Within GGA-PBEsol, AuScZr2O6 (gold scandium zirconium oxide) (Pmm2, no. 25) is found to have a theoretical density of 6.152 g/cm^3, a nearest-neighbor distance averaged over all atoms of 2.012 Å, an a-axis length of 3.994 Å, a lattice constant b of 8.644 Å, a cell parameter along the c axis of 4.068 Å and an average Sc-site bond length (6 nearest neighbors) of 2.365 Å.
KScHf2O6 (potassium scandium hafnium oxide) (P4/mmm, no. 123) was studied in GGA-PBEsol, where its theoretical density equals 6.853 g/cm^3, its nearest-neighbor distance averaged over all atoms equals 2.160 Å, its a-axis length equals 4.006 Å, its cell parameter along the c axis equals 8.110 Å and its average Sc-site bond length (12 nearest neighbors) equals 2.671 Å.
Within GGA-PBE, PtPdSi (platinum palladium silicide) (F-43m, no. 216) (uniaxially strained by -1.5% along [001]) is found to have a theoretical density of 11.58 g/cm^3, a nearest-neighbor distance averaged over all atoms of 2.486 Å, a shortest Pd–neighbor distance in the first coordination shell of 2.486 Å, a maximum distance from Pd to its first-shell neighbors of 2.486 Å and an average lateral strain of 0.775 %.
the Ag-Cu-Al compound AgCuAl4 (P4/mmm, no. 123) was studied in GGA-PBEsol, where its theoretical density equals 4.468 g/cm^3, its nearest-neighbor distance averaged over all atoms equals 2.520 Å, its a-axis length equals 4.122 Å, its cell parameter along the c axis equals 6.111 Å and its average Ag-site bond length (10 nearest neighbors) equals 2.722 Å.
Experiment gives unstrained HfN (Fm-3m) a density of 13840 kg/m³, or 13.84 g/cm³. hafnium nitride (F-43m, no. 216) (-1% equibiaxial strain in (110)) was studied in GGA-PBEsol, where its theoretical density equals 11.13 g/cm^3, its nearest-neighbor distance averaged over all atoms equals 2.102 Å, its shortest N–neighbor distance in the first coordination shell equals 2.102 Å, its maximum distance from N to its first-shell neighbors equals 2.108 Å and its lattice strain perpendicular to the (110) planes equals 0.961 %.
In experiments on TiNiSn (F-43m), the density is 7.14 g/cm³ (AgAsMg type, powder, X-ray density) and a = 5.935 Å (X-ray powder diffraction). Within GGA-PBEsol, half-Heusler titanium nickel tin (F-43m, no. 216) is found to have a theoretical density of 7.402 g/cm^3, a nearest-neighbor distance averaged over all atoms of 2.541 Å, an a-axis length of 5.869 Å and an average Ti-site bond length (4 nearest neighbors) of 2.541 Å.
the Ag-In compound AgIn (P4/mmm, no. 123) was studied in GGA-PBE, where its theoretical density equals 8.681 g/cm^3, its nearest-neighbor distance averaged over all atoms equals 3.090 Å, its a-axis length equals 3.158 Å, its cell parameter along the c axis equals 4.271 Å and its average Ag-site bond length (12 nearest neighbors) equals 3.113 Å.
Within GGA-PBEsol, YTi2Si2 (yttrium titanium silicide) (P-3m1, no. 164) is found to have a theoretical density of 3.953 g/cm^3, a nearest-neighbor distance averaged over all atoms of 2.606 Å, an a-axis length of 4.066 Å, a cell parameter along the c axis of 7.065 Å and an average Ti-site bond length (4 nearest neighbors) of 2.562 Å.
Pb3HfZr2O9 (lead hafnium zirconium oxide) (P4/mmm, no. 123) was studied in GGA-PBE, where its theoretical density equals 8.564 g/cm^3, its nearest-neighbor distance averaged over all atoms equals 2.256 Å, its a-axis length equals 4.175 Å, its cell parameter along the c axis equals 12.53 Å and its average Pb-site bond length (12 nearest neighbors) equals 2.953 Å.
Within GGA-PBEsol, bismuth scandate (R3m, no. 160) (under 5 GPa) is found to have a theoretical density of 7.324 g/cm^3, a nearest-neighbor distance averaged over all atoms of 2.027 Å and a shortest interatomic distance involving Bi of 2.168 Å.
Within rVV10, AlBNP (P3m1, no. 156) is found to have a theoretical density of 2.698 g/cm^3, a nearest-neighbor distance averaged over all atoms of 1.924 Å, an a-axis length of 3.078 Å, a cell parameter along the c axis of 12.42 Å and an average P-site bond length (3 nearest neighbors) of 2.141 Å.
In the lab, PbTiO3 (tetragonal, P4mm) shows a density of 7.999 g/cm³ (single crystal). Within GGA-PBEsol, PTO (R3m, no. 160) is found to have a theoretical density of 8.175 g/cm^3, a nearest-neighbor distance averaged over all atoms of 1.991 Å, an a-axis length of 5.560 Å, a cell parameter along the c axis of 6.899 Å and an average Pb-site bond length (12 nearest neighbors) of 2.807 Å.
Within GGA-PBEsol, Cs2CdSnBr5Cl (Amm2) is found to have a theoretical density of 4.436 g/cm^3, a nearest-neighbor distance averaged over all atoms of 2.951 Å, an a-axis length of 5.691 Å, a lattice constant b of 11.22 Å, a cell parameter along the c axis of 10.93 Å and an average Cd-site bond length (6 nearest neighbors) of 2.741 Å.
Ni6MnS8 (Fm-3m) was studied in GGA-PBE, where its theoretical density equals 5.164 g/cm^3, its nearest-neighbor distance averaged over all atoms equals 2.345 Å, its a-axis length equals 9.486 Å and its mean distance between the S site and its first-shell neighbors equals 2.364 Å.
NdAuOS (P4/nmm, no. 129) was studied in GGA-PBEsol, where its theoretical density equals 9.553 g/cm^3, its nearest-neighbor distance averaged over all atoms equals 2.492 Å, its a-axis length equals 3.938 Å, its cell parameter along the c axis equals 8.727 Å and its average Au-site bond length (8 nearest neighbors) equals 2.736 Å.
GeSc2Te4 (R-3m, no. 166) was studied in rVV10, where its theoretical density equals 5.301 g/cm^3, its nearest-neighbor distance averaged over all atoms equals 2.934 Å, its a-axis length equals 4.209 Å, its cell parameter along the c axis equals 41.23 Å and its average Sc-site bond length (6 nearest neighbors) equals 2.982 Å.
Within GGA-PBEsol, LiTiCo6C2 (lithium titanium cobalt carbide) (P4/mmm, no. 123) is found to have a theoretical density of 7.057 g/cm^3, a nearest-neighbor distance averaged over all atoms of 1.994 Å, an a-axis length of 3.698 Å, a cell parameter along the c axis of 7.442 Å and an average Li-site bond length (12 nearest neighbors) of 2.666 Å.
Within GGA-PBEsol, LiInTa2N4 (lithium indium tantalum nitride) (I-4m2, no. 119) is found to have a theoretical density of 10.62 g/cm^3, a nearest-neighbor distance averaged over all atoms of 2.176 Å, an a-axis length of 4.351 Å, a cell parameter along the c axis of 8.914 Å and an average In-site bond length (6 nearest neighbors) of 2.207 Å.
In experiments on unstrained GaN (zincblende, F-43m), the density is 6.095 g/cm³. Within GGA-PBEsol, zinc-blende gallium nitride (+0.8% equibiaxial strain in (001)) is found to have a theoretical density of 6.074 g/cm^3, a nearest-neighbor distance averaged over all atoms of 1.952 Å, a shortest Ga–neighbor distance in the first coordination shell of 1.952 Å, a maximum distance from Ga to its first-shell neighbors of 1.952 Å and a lattice strain perpendicular to the (001) planes of -0.881 %.
CaFe2HfO6 (calcium iron hafnium oxide) (R32, no. 155) was studied in GGA-PBEsol, where its theoretical density equals 6.965 g/cm^3, its nearest-neighbor distance averaged over all atoms equals 1.962 Å, its a-axis length equals 5.327 Å, its cell parameter along the c axis equals 12.41 Å and its average Ca-site bond length (12 nearest neighbors) equals 2.660 Å.
Within GGA-PBEsol, Cr2NbN3 (chromium niobium nitride) (Immm, no. 71) is found to have a theoretical density of 7.182 g/cm^3, a nearest-neighbor distance averaged over all atoms of 2.038 Å, an a-axis length of 3.010 Å, a lattice constant b of 4.191 Å, a cell parameter along the c axis of 8.757 Å and an average Cr-site bond length (6 nearest neighbors) of 2.071 Å.
Experimentally, RbO4I (I41/a) has a density of 3.918 g/cm³ (tetragonal, given as specific gravity) and a = 5.897 Å (single crystal, 150 K, single-crystal X-ray diffraction). scheelite-type RbO4I was studied in GGA-PBE, where its theoretical density equals 3.716 g/cm^3, its nearest-neighbor distance averaged over all atoms equals 2.000 Å, its a-axis length equals 6.060 Å, its cell parameter along the c axis equals 13.45 Å and its average Rb-site bond length (8 nearest neighbors) equals 3.032 Å.
ordered In0.5Al0.5As (F-43m, no. 216) was studied in GGA-PBEsol, where its theoretical density equals 4.762 g/cm^3, its nearest-neighbor distance averaged over all atoms equals 2.510 Å, its a-axis length equals 11.76 Å and its average As-site bond length (4 nearest neighbors) equals 2.548 Å.
Within r2SCAN meta-GGA, L11 PdPt (R-3m) is found to have a theoretical density of 16.57 g/cm^3, a nearest-neighbor distance averaged over all atoms of 2.766 Å, an a-axis length of 2.766 Å, a cell parameter along the c axis of 13.68 Å and an average Pd-site bond length (12 nearest neighbors) of 2.775 Å.
KTiOTe (Pmm2, no. 25) was studied in GGA-PBE, where its theoretical density equals 3.486 g/cm^3, its nearest-neighbor distance averaged over all atoms equals 2.345 Å, its a-axis length equals 3.613 Å, its lattice constant b equals 4.808 Å, its cell parameter along the c axis equals 6.323 Å and its average Te-site bond length (2 nearest neighbors) equals 2.739 Å.
Measurements on LaAlO3 (perovskite, R-3c) find a density of 6.532 g/cm³ (from unit-cell volume). Within GGA-PBEsol, LAO (R3, no. 146) is found to have a theoretical density of 5.742 g/cm^3, a nearest-neighbor distance averaged over all atoms of 2.027 Å, an a-axis length of 5.532 Å, a cell parameter along the c axis of 14.00 Å and an average La-site bond length (6 nearest neighbors) of 2.408 Å.
Within PBE+D3(BJ), Al4TeSe2S (R3m) is found to have a theoretical density of 3.525 g/cm^3, a nearest-neighbor distance averaged over all atoms of 2.472 Å, an a-axis length of 3.771 Å, a cell parameter along the c axis of 48.84 Å and an average Al-site bond length (4 nearest neighbors) of 2.497 Å.
When FeO (Fm-3m) is measured, the density is 6 g/cm³ (wuestite) and a = 4.31 Å (wüstite, rock-salt, non-stoichiometric, iron-deficient). Within GGA-PBE, FeO (Fm-3m) (remark: doubtful) is found to have a theoretical density of 5.962 g/cm^3, a nearest-neighbor distance averaged over all atoms of 2.155 Å, an a-axis length of 4.310 Å and an average Fe-site bond length (6 nearest neighbors) of 2.155 Å.
the Pd-Co compound PdCo4 (I4/mmm, no. 139) was studied in GGA-PBEsol, where its theoretical density equals 10.05 g/cm^3, its nearest-neighbor distance averaged over all atoms equals 2.436 Å, its a-axis length equals 2.559 Å and its average Pd-site bond length (12 nearest neighbors) equals 2.604 Å.
MoPtSe4 (molybdenum platinum selenide) (P-6m2, no. 187) was studied in rev-vdW-DF2, where its theoretical density equals 8.026 g/cm^3, its nearest-neighbor distance averaged over all atoms equals 2.558 Å, its a-axis length equals 3.381 Å, its cell parameter along the c axis equals 12.69 Å and its average Pt-site bond length (6 nearest neighbors) equals 2.559 Å.
Within DFT-LDA, Sr2SnTiO6 (strontium tin titanium oxide) (Amm2, no. 38) is found to have a theoretical density of 5.890 g/cm^3, a nearest-neighbor distance averaged over all atoms of 2.079 Å, an a-axis length of 7.863 Å, a lattice constant b of 5.597 Å, a cell parameter along the c axis of 5.609 Å and an average Sn-site bond length (6 nearest neighbors) of 2.000 Å.
Hf4TiWSi2O16 (P-4m2, no. 115) was studied in DFT-LDA, where its theoretical density equals 7.721 g/cm^3, its nearest-neighbor distance averaged over all atoms equals 1.790 Å, its a-axis length equals 6.596 Å, its cell parameter along the c axis equals 6.218 Å and its average W-site bond length (4 nearest neighbors) equals 1.850 Å.